Formula; Space group; Case; experiment; Method; Remark; Result
cubic ScAlO3 (scandium orthoaluminate); No. 221; -; ScAlO3 (Pnma): volume 9.30 Å³/atom (diffraction); GGA-PBEsol; -; average volume per atom 9 Å³/atom
hexagonal BaFe2S4; No. 182; ε_[11-20] = -2%, uniaxial; -; GGA-PBEsol; -; magnetization M 0.0 μB per atom
orthorhombic Si4Ti3W; No. 25; -; -; SCAN; -; computed VBM–CBM gap 0.0 eV
B1 caesium iodide; -; -; CsI (B2 (CsCl-type), Pm-3m): band gap 6.3 eV; HSE; -; computed VBM–CBM gap 4.9 eV
hexagonal diamond elemental silicon; No. 194; -; "Si (Fd-3m): Poisson's ratio 0.28 (298 K), longitudinal speed of sound 9050 m/s (average value); Si (diamond, Fd-3m): Knoop hardness 1150 kgf/mm² (300 K); Si (phase not stated): shear modulus 66.5 GPa (isotropic average), Young's modulus 160 GPa (polycrystal, microscale structure)"; MACE-MPA-0 (machine-learned potential); -; "isotropic shear modulus μ (Hill approximation) 53.12 GPa; Young's modulus (Voigt–Reuss–Hill average) 132.3 GPa; total energy with respect to the diamond structure -2.88 meV per atom; polycrystalline Poisson's ratio ν (Hill average) 0.245; hardness (Vickers, empirical estimate) 8.021 GPa; polycrystalline P-wave velocity 8.328 km/s"
tetragonal BiGeS4Sb; No. 119; -; -; MACE-MPA-0 (machine-learned potential); without LO-TO splitting; ω_max(Γ) 233 cm^-1
monoclinic As4Si2Sr3; No. 15; -; -; GGA-PBEsol; -; me* 0.41 m0
hexagonal TiN (titanium(III) nitride); No. 187; -; TiN (Fm-3m): volume 9.51 Å³/atom (diffraction); GGA-PBE; -; average volume per atom 10 Å³/atom
trigonal Cd2S2SeZn; No. 156; -; -; PET-OMAD-S (machine-learned potential); -; "isotropic shear modulus μ (Hill approximation) 20.32 GPa; Young's modulus (Voigt–Reuss–Hill average) 54.78 GPa; elastic tensor component C11 88.46 GPa; elastic tensor component C12 43.67 GPa; elastic tensor component C13 42.03 GPa; elastic tensor component C33 109.1 GPa"
monoclinic Ge2N8Si3Sn; No. 6; -; -; GGA-PBEsol; -; me* 0.37 m0
trigonal C2Si3Sn; No. 156; (0001)-plane biaxial strain: -2.4%; -; PET-OMat-S (machine-learned potential); -; "E(ε) − E(0) 11.07 meV per atom; mean in-plane stress σ∥ (positive = tensile) -4.622 GPa"
monoclinic Co2NiRuSi8; No. 8; -; -; r²SCAN; -; "minimum distance from Ru to its nearest neighbors 2.400 angstrom; longest Ru bond length in the first coordination shell 2.431 angstrom"
tetragonal BaHf2O6Sr; No. 123; P4/mmm configuration, 67% heteroatomic pairs; -; GGA-PBEsol; -; average volume per atom 14 Å³/atom
PbSnTe2; P4/mmm; -; -; PET-MAD-S 1.6 (machine-learned potential); -; average volume per atom 34 Å³/atom
WPtS2Se2; P2/m; -; -; GGA-PBE; -; density of states N(E) averaged over approximately EF ± 0.2 eV 0.553 states/eV per atom
hexagonal HfN3Ta2; No. 187; -; -; GGA-PBEsol; -; average volume per atom 11 Å³/atom
chalcopyrite MgSnAs2; I-42d; -; -; PET-OMat-S (machine-learned potential); -; lowest Γ-point phonon frequency excluding acoustic modes (imaginary reported as negative) 61.29 cm^-1
rhombohedral AsCd2Cl; No. 160; (0001)-plane biaxial strain: -2.4%; -; CHGNet 0.3.0+D3(BJ) (machine-learned potential); doubtful: it relaxed to a cell whose proportions differ from the given one's by over 8%; "E(ε) − E(0) 6.828 meV per atom; mean in-plane stress σ∥ (positive = tensile) -1.661 GPa"
orthorhombic Ge5Si; No. 44; (001)-plane biaxial strain: +1.5%; -; DFT-LDA; without LO-TO splitting; ω_max(Γ) 386 cm^-1
trigonal AgCl2Cu; No. 156; pressurized to 6 GPa; -; GFN1-xTB (tight binding); -; computed VBM–CBM gap 1.3 eV
tetragonal GeO4Ti; No. 115; -; -; GW (G0W0@PBE); -; computed minimum direct band gap 3.339 eV
rhombohedral Co8NbTa3; No. 160; under biaxial strain of +3% in the (0001) plane, other dimensions fixed; -; PET-OMat-S (machine-learned potential); -; "E(ε) − E(0) 33.22 meV per atom; mean in-plane stress σ∥ (positive = tensile) 13.41 GPa"
orthorhombic ClF2NTi2; No. 47; ε_[010] = -2%, uniaxial; -; PET-OMAD-S (machine-learned potential); -; average volume per atom 13 Å³/atom
monoclinic Al3AsB3N5; No. 8; -; -; GGA-PBEsol; -; computed minimum direct band gap 1.086 eV